Ba3Sn2O7 (Cmmm), -0.8% biaxial strain in the (100) plane / r2SCAN meta-GGA / cell volume per atom: 15.6 Å^3/atom
NbPt3 (Pmmn), (001)-plane biaxial strain: -1% / PET-OMAD-S (machine-learned potential) / cell volume per atom: 15.2 Å^3/atom; vs lab value: unstrained NbPt3 (P21/m): volume 15.35 Å³/atom (diffraction)
ScNiO3 (R3c) / r2SCAN meta-GGA / cell volume per atom: 10.1 Å^3/atom
SnTeSe4 (C2/m) / DFT-LDA (remark: doubtful: it relaxed to a cell whose proportions differ from the given one's by over 8%) / cell volume per atom: 24.7 Å^3/atom
AgC2N3 (Pnma) / DFT (PBEsol) / cell volume per atom: 15.0 Å^3/atom; vs lab value: volume 14.53 Å³/atom (diffraction)
BaLi4Y4 (I4/mmm) / SevenNet-0 (machine-learned potential) / cell volume per atom: 30.5 Å^3/atom
VRuFePt (Pmmm) / MACE-MPA-0 (machine-learned potential) / cell volume per atom: 13.5 Å^3/atom
Y4PbPTe2 (Imma) / HSE06 hybrid DFT / cell volume per atom: 28.1 Å^3/atom